Simulation summary

SrBe(OH)4 [I41/acd]
functional: r2SCAN shifted to the HSE06 gap
static index of refraction (electronic only): 1.55
ion-clamped dielectric constant: 2.41
n(589 nm): 1.56
static electronic birefringence: 0.017
birefringence (λ = 589 nm): 0.016
Abbe number Vd: 70

Cs2BiBr5 [Pnma]
functional: r2SCAN+rVV10 shifted to the HSE06 gap
static index of refraction (electronic only): 2.02
ion-clamped dielectric constant: 4.09
n(589 nm): 2.12
static electronic birefringence: 0.044
birefringence (λ = 589 nm): 0.063
Abbe number Vd: 14

Cu3SbS3 [P212121]
functional: r2SCAN shifted to the HSE06 gap
static index of refraction (electronic only): 2.91
ion-clamped dielectric constant: 8.45
n(589 nm): 3.31
static electronic birefringence: 0.247
birefringence (λ = 589 nm): 0.326
absorption threshold for vertical transitions at α = 1 μm⁻¹: 2.30 eV

RbScGeBr6 [P312]
functional: r2SCAN+rVV10 shifted to the HSE06 gap
static index of refraction (electronic only): 1.95
ion-clamped dielectric constant: 3.79
n(589 nm): 2.03
static electronic birefringence: 0.082
birefringence (λ = 589 nm): 0.116
Abbe number Vd: 14

CrPaCl6 [C2/m]
functional: r2SCAN+U+rVV10 shifted to the HSE06 gap
static index of refraction (electronic only): 1.81
ion-clamped dielectric constant: 3.29
n(589 nm): 1.85
static electronic birefringence: 0.116
birefringence (λ = 589 nm): 0.140
Abbe number Vd: 29

Ca3ZnGe5O14 [P321]
functional: r2SCAN shifted to the HSE06 gap
static index of refraction (electronic only): 1.79
ion-clamped dielectric constant: 3.19
n(589 nm): 1.81
static electronic birefringence: 0.044
birefringence (λ = 589 nm): 0.045
Abbe number Vd: 49

Cs2SnO2 [P212121]
functional: r2SCAN+rVV10 shifted to the HSE06 gap
static index of refraction (electronic only): 1.98
ion-clamped dielectric constant: 3.93
n(589 nm): 2.10
static electronic birefringence: 0.044
birefringence (λ = 589 nm): 0.087
Abbe number Vd: 8.7

Cd2SeS [I-42d]
functional: r2SCAN+rVV10 shifted to the HSE06 gap
static index of refraction (electronic only): 2.39
ion-clamped dielectric constant: 5.73
n(589 nm): 2.64
static electronic birefringence: 0.001
birefringence (λ = 589 nm): 0.004
absorption threshold for vertical transitions at α = 1 μm⁻¹: 1.83 eV
expt.: Cd2SeS (alloy, P63mc): refractive index = 2.35 (film, transmission)

BaFeN3 [Cmcm]
functional: r2SCAN shifted to the HSE06 gap
static index of refraction (electronic only): 3.05
ion-clamped dielectric constant: 9.29
n(589 nm): 4.01
static electronic birefringence: 0.785
birefringence (λ = 589 nm): 1.990
absorption threshold for vertical transitions at α = 1 μm⁻¹: 1.77 eV

C13H12N4O [P21]
functional: r2SCAN+rVV10 shifted to the HSE06 gap
static index of refraction (electronic only): 1.77
ion-clamped dielectric constant: 3.13
n(589 nm): 1.81
static electronic birefringence: 0.195
birefringence (λ = 589 nm): 0.214
Abbe number Vd: 23

SrFeSi4O10 [P4/ncc]
functional: r2SCAN+U shifted to the HSE06 gap
static index of refraction (electronic only): 1.61
ion-clamped dielectric constant: 2.60
n(589 nm): 1.63
static electronic birefringence: 0.013
birefringence (λ = 589 nm): 0.015
Abbe number Vd: 56

KNa2GdI6 [C2]
functional: r2SCAN+rVV10 shifted to the HSE06 gap
static index of refraction (electronic only): 1.79
ion-clamped dielectric constant: 3.21
n(589 nm): 1.83
static electronic birefringence: 0.014
birefringence (λ = 589 nm): 0.016
Abbe number Vd: 28